compound	functional	volume [Å^3/atom]	measured
tetragonal thallium monoselenide	r2SCAN+D3	28.5	volume = 28.02 Å³/atom (diffraction)